First-principles data

Sr7PdRh8Te8O48 in C2 by r2SCAN (remark: the magnetic order is undecided) → maximum atomic magnetic moment μ_max 1.32 μB, μ0M 0.02 T, min(E_non-FM) − EFM -3 meV per magnetic atom
NiPr2BaO5 in Immm, orthorhombic by r²SCAN+U (remark: 4f moments left out) → maximum atomic magnetic moment μ_max 1.62 μB, μ0M 0.00 T, min(E_non-FM) − EFM -50 meV per magnetic atom
W8ZrAl15O48 in P1, triclinic by HSE06 (remark: the magnetic order is undecided) → maximum atomic magnetic moment μ_max 0.43 μB, μ0M 0.02 T
PdAs2O6 in P-31m, trigonal by PBEsol → maximum atomic magnetic moment μ_max 1.14 μB, μ0M 0.00 T, min(E_non-FM) − EFM -104 meV per magnetic atom; vs experiment: ordered moment 1.92 μB (for Pd, 5 K, neutron powder diffraction)
monoclinic V2MnO6 by r2SCAN (remark: the magnetic order is undecided) → maximum atomic magnetic moment μ_max 3.94 μB, μ0M 0.00 T, min(E_non-FM) − EFM -1 meV per magnetic atom
NbRu2Ge in I4/mmm, tetragonal by r2SCAN (remark: the magnetic order is undecided) → maximum atomic magnetic moment μ_max 0.39 μB, μ0M 0.17 T, abs((N_↑ − N_↓)/(N_↑ + N_↓)) at EF 84 %, min(E_non-FM) − EFM 0.0 meV per magnetic atom
2H-TaS2 by r²SCAN+D4 (remark: the magnetic order is undecided) → maximum atomic magnetic moment μ_max 0.32 μB, μ0M 0.14 T, abs((N_↑ − N_↓)/(N_↑ + N_↓)) at EF 53 %, min(E_non-FM) − EFM 2 meV per magnetic atom
GdIrCu in Pnma by r2SCAN (remark: the magnetic order is undecided) → maximum atomic magnetic moment μ_max 7.04 μB, μ0M 1.51 T, abs((N_↑ − N_↓)/(N_↑ + N_↓)) at EF 1 %, min(E_non-FM) − EFM 1 meV per magnetic atom
Ti5Cu3 in P4/mmm by r2SCAN (remark: the magnetic order is undecided) → maximum atomic magnetic moment μ_max 0.81 μB, μ0M 0.00 T, abs((N_↑ − N_↓)/(N_↑ + N_↓)) at EF 0.00 %, min(E_non-FM) − EFM -1 meV per magnetic atom
Hf3MnFe8 in R3m by r2SCAN → maximum atomic magnetic moment μ_max 3.65 μB, μ0M 1.32 T, abs((N_↑ − N_↓)/(N_↑ + N_↓)) at EF 5 %, min(E_non-FM) − EFM 81 meV per magnetic atom
Cr2MnLi3O6 in P-1, triclinic by r2SCAN → maximum atomic magnetic moment μ_max 3.22 μB, μ0M 0.00 T, min(E_non-FM) − EFM -65 meV per magnetic atom
Hf8Cr8ZnAg7S32 in Fmm2, orthorhombic by r2SCAN (remark: the magnetic order is undecided) → maximum atomic magnetic moment μ_max 2.84 μB, μ0M 0.25 T, abs((N_↑ − N_↓)/(N_↑ + N_↓)) at EF 51 %, min(E_non-FM) − EFM 1 meV per magnetic atom
Cu16Hg7ReSi8Te24S8 in Cm by r²SCAN+rVV10 → maximum atomic magnetic moment μ_max 0.38 μB, μ0M 0.00 T, abs((N_↑ − N_↓)/(N_↑ + N_↓)) at EF 0.00 %, min(E_non-FM) − EFM -4 meV per magnetic atom
Mo2TaO8 in Cm, monoclinic by r²SCAN+U → maximum atomic magnetic moment μ_max 0.39 μB, μ0M 0.00 T, min(E_non-FM) − EFM -13 meV per magnetic atom
Sc3ZrO in P4/mmm by r2SCAN → maximum atomic magnetic moment μ_max 1.02 μB, μ0M 0.00 T, abs((N_↑ − N_↓)/(N_↑ + N_↓)) at EF 0.00 %, min(E_non-FM) − EFM -35 meV per magnetic atom
alpha-Ni2SiO4 by r2SCAN → maximum atomic magnetic moment μ_max 1.67 μB, μ0M 0.00 T, min(E_non-FM) − EFM -7 meV per magnetic atom; vs experiment: ordered moment 2.08 μB (for Ni, 2 K, neutron powder diffraction)
Co2Ge in Pnma, orthorhombic by r2SCAN (remark: the magnetic order is undecided) → maximum atomic magnetic moment μ_max 1.21 μB, μ0M 0.58 T, abs((N_↑ − N_↓)/(N_↑ + N_↓)) at EF 44 %, min(E_non-FM) − EFM 3 meV per magnetic atom
Ir2MgO6 in P-31m, trigonal by r2SCAN (remark: the magnetic order is undecided) → maximum atomic magnetic moment μ_max 0.70 μB, μ0M 0.00 T
IrCuLiO4 in Imma, orthorhombic by r2SCAN → maximum atomic magnetic moment μ_max 0.67 μB, μ0M 0.15 T, abs((N_↑ − N_↓)/(N_↑ + N_↓)) at EF 94 %
In2Y6O in P-3m1, trigonal by r2SCAN → maximum atomic magnetic moment μ_max 0.17 μB, μ0M 0.18 T, abs((N_↑ − N_↓)/(N_↑ + N_↓)) at EF 36 %
NiSbS3 in C2/m, monoclinic by r2SCAN → maximum atomic magnetic moment μ_max 1.35 μB, μ0M 0.00 T, min(E_non-FM) − EFM -27 meV per magnetic atom
CeNaRb2F6 in Fm-3m, cubic by r²SCAN+U (remark: the magnetic order is undecided) → maximum atomic magnetic moment μ_max 0.93 μB, μ0M 0.06 T, min(E_non-FM) − EFM 0.0 meV per magnetic atom
Ir17MgLa27 in P1, triclinic by r2SCAN (remark: the magnetic order is undecided) → maximum atomic magnetic moment μ_max 0.03 μB, μ0M 0.01 T, abs((N_↑ − N_↓)/(N_↑ + N_↓)) at EF 5 %
NiAs-type VP in P63/mmc by r2SCAN → maximum atomic magnetic moment μ_max 1.14 μB, μ0M 0.00 T, abs((N_↑ − N_↓)/(N_↑ + N_↓)) at EF 0.00 %, min(E_non-FM) − EFM -60.9 meV per magnetic atom
Ga3Fe3Mn2 in Pmmm, orthorhombic by r2SCAN → maximum atomic magnetic moment μ_max 3.29 μB, μ0M 0.00 T, abs((N_↑ − N_↓)/(N_↑ + N_↓)) at EF 0.00 %, min(E_non-FM) − EFM -19 meV per magnetic atom
In5Cu2Ti4 in P2/m, monoclinic by r2SCAN → maximum atomic magnetic moment μ_max 0.66 μB, μ0M 0.00 T, abs((N_↑ − N_↓)/(N_↑ + N_↓)) at EF 0.00 %, min(E_non-FM) − EFM -9 meV per magnetic atom
C14 TiZn2 in P63/mmc by r2SCAN → maximum atomic magnetic moment μ_max 1.09 μB, μ0M 0.36 T, abs((N_↑ − N_↓)/(N_↑ + N_↓)) at EF 5 %, min(E_non-FM) − EFM 51 meV per magnetic atom
IrTiCa2O6 in P21/c, monoclinic by r2SCAN → maximum atomic magnetic moment μ_max 0.34 μB, μ0M 0.00 T, min(E_non-FM) − EFM -10 meV per magnetic atom
Pd5FeAs in P4/mmm, tetragonal by r2SCAN → maximum atomic magnetic moment μ_max 3.66 μB, μ0M 0.00 T, abs((N_↑ − N_↓)/(N_↑ + N_↓)) at EF 0.00 %, min(E_non-FM) − EFM -42 meV per magnetic atom
NbGa31Sb8As24 in R3m by r²SCAN+rVV10 → maximum atomic magnetic moment μ_max 1.11 μB, μ0M 0.00 T, min(E_non-FM) − EFM -2 meV per magnetic atom
Fe5B2 in C2/c, monoclinic by r2SCAN → maximum atomic magnetic moment μ_max 2.55 μB, μ0M 1.98 T, abs((N_↑ − N_↓)/(N_↑ + N_↓)) at EF 30 %, min(E_non-FM) − EFM 157 meV per magnetic atom
CuCr2S4 in Fd-3m by r2SCAN → maximum atomic magnetic moment μ_max 2.68 μB, μ0M 0.50 T, abs((N_↑ − N_↓)/(N_↑ + N_↓)) at EF 61 %, min(E_non-FM) − EFM 42 meV per magnetic atom; vs experiment: saturation moment per atom 0.654 μB (spinel, 4 K)